Computed values

[PBE0@PBE] greenockite (cadmium monosulfide), (11-20) surface plane, 6.3 Å film: calculated band gap = 3.60 eV; vs measured: bulk CdS (wurtzite, P63mc): band gap = 2.42 eV (at Γ)
[HSE06@PBE] ordered LiCl0.75Br0.25(0 1 0) slab in C2/m, 9.1 Å film: calculated band gap = 5.88 eV
[PBE0@PBE] ordered GeS0.5Se0.5 in P2_1/m, two-dimensional structure, 1 layer: calculated band gap = 2.31 eV; vs measured: bulk GeS0.5Se0.5 (alloy, Pnma): band gap = 1.28 eV (optical absorption)
[GGA-PBE] Pb4SSe3 in P4/mmm, (110) surface, 9.1 Å film: calculated band gap = 0.76 eV
[r²SCAN] MoFe2B4 in Immm: calculated band gap = 0.00 eV
[GGA-PBEsol] dinickel germanide(10-10) slab in P6_3/mmc, 13.8 Å film: calculated band gap = 0.00 eV
[HSE] tetradymite-type Sb2SeTe2 in R-3m, two-dimensional structure, 3 layers: calculated band gap = 0.46 eV; vs measured: bulk Sb2SeTe2 (R-3m): band gap = 0.34 eV (296 K, optical transmission)
[GGA-PBEsol] AuAg3 in R-3m: calculated band gap = 0.00 eV
[r²SCAN] L10 CoPt(1 1 0) slab in P4/mmm, 9.5 Å film: calculated band gap = 0.00 eV; vs measured: bulk CoPt (phase not stated): band gap = 0 eV (metallic, no gap)
[r²SCAN] indium monochloride in P2_1/m: calculated band gap = 1.42 eV
[HSE03] germanium (remark: doubtful: the result may owe much to the strain of another method's geometry): calculated band gap = 0.17 eV
[PBE+D3(BJ)] ZrSSe in P3m1, two-dimensional structure, 2 layers: calculated band gap = 0.52 eV; vs measured: bulk ZrSSe (alloy, P-3m1): band gap = 1.32 eV (optical absorption)
[HSE06@PBE] ordered Ga0.5Al0.5N in Cm: calculated band gap = 4.04 eV
[r²SCAN] hcp elemental manganese(0001) slab in P6_3/mmc, 4.0 Å film (remark: doubtful): calculated band gap = 0.00 eV; vs measured: bulk Mn (P4132): band gap = 0 eV (a metal, no gap)
[GGA-PBEsol] AlBN2(11-20) slab in P3m1, 12.8 Å film: calculated band gap = 1.89 eV
[GGA-PBEsol] c-boron nitride: calculated band gap = 4.29 eV; vs measured: band gap = 6.4 eV (zincblende, 300 K)
[r²SCAN] CsKRb2Zr2F12 in P3m1: calculated band gap = 7.51 eV
[GGA-PBE] N-melilite (Y2Si3N4O3): calculated band gap = 2.88 eV
[r²SCAN] Ag2HgSiTe4(1 0 0) slab in I-42m, 15.7 Å film: calculated band gap = 0.79 eV
[PBE+D3(BJ)] Ba2HF3 in R3m: calculated band gap = 4.44 eV
[HSE03] AlIn3AsSb3 in R3m: calculated band gap = 0.57 eV
[TPSS] wurtzite boron monophosphide(10-10) slab in P6_3mc, 5.5 Å film: calculated band gap = 0.96 eV; vs measured: bulk BP (zincblende, F-43m): band gap = 2.1 eV (300 K)
[PBE+D3(BJ)] Hf4S4Te3Se in Cm: calculated band gap = 0.00 eV
[PW91] AgAuCu3Al5 in Cm: calculated band gap = 0.00 eV